{"compound": "AlO", "space_group": "Imm2, #44", "system": "-2% (010) biaxial strain", "method": "r2SCAN", "volume [A^3/atom]": 14.2}
{"compound": "AsCl₅", "space_group": "C2/m, #12", "system": "under 2 GPa", "method": "HSE06+D3", "volume [A^3/atom]": 24.6}
{"compound": "AgBa₂B₂O₆", "space_group": "C2/m, #12", "method": "WC", "volume [A^3/atom]": 14.0}
{"compound": "La₂S₂HF", "space_group": "Pmma, #51", "method": "PBEsol", "volume [A^3/atom]": 18.2}
{"compound": "InB₄P₂As₃", "space_group": "Imm2, #44", "method": "SCAN", "volume [A^3/atom]": 14.8}
{"compound": "PtRu₃", "space_group": "Imm2, #44", "method": "SevenNet-0 (machine-learned potential)", "volume [A^3/atom]": 14.4}
{"compound": "Ni₃Fe₂Mn₂", "space_group": "R3m, #160", "system": "under 5 GPa", "method": "PET-OMat-S (machine-learned potential)", "volume [A^3/atom]": 10.4}
{"compound": "Ti3GaC", "space_group": "Pm-3m", "system": "+1.5% biaxial strain in the (001) plane", "method": "vdW-DF", "volume [A^3/atom]": 15.3}
{"compound": "Ga7P4Sb3", "space_group": "R3m", "system": "+0.75% biaxial strain in the (11-20) plane", "method": "PET-OMat-S (machine-learned potential)", "volume [A^3/atom]": 24.9}
{"compound": "Ir₂Bi₂O₇", "space_group": "Fd3̄m, #227", "system": "+1.6% axial strain in the [111] direction", "method": "PET-MAD-S 1.6 (machine-learned potential)", "volume [A^3/atom]": 12.7}
{"compound": "CdHg3Zn4Se8", "space_group": "P3m1", "system": "+1.6% biaxial strain in the (10-10) plane", "method": "Hartree-Fock", "volume [A^3/atom]": 28.8}
{"compound": "hexagonal K3Bi", "space_group": "P63/mmc", "system": "at 2 GPa", "method": "PBEsol", "volume [A^3/atom]": 38.7, "measured": "K3Bi (P63/mmc) at ambient pressure: volume 45.17 Å³/atom (diffraction)"}
{"compound": "SnAlFe", "space_group": "I4mm, #107", "method": "PBEsol", "volume [A^3/atom]": 15.2}
{"compound": "MgCdHg2Te4", "space_group": "I-4m2", "method": "MACE-MPA-0 (machine-learned potential)", "volume [A^3/atom]": 29.5}
{"compound": "CoLiNaS₂", "space_group": "Cm, #8", "method": "r²SCAN+rVV10", "volume [A^3/atom]": 17.4}
{"compound": "Ta2MoAl7Co", "space_group": "Cm", "method": "PET-OMat-S (machine-learned potential)", "volume [A^3/atom]": 15.3}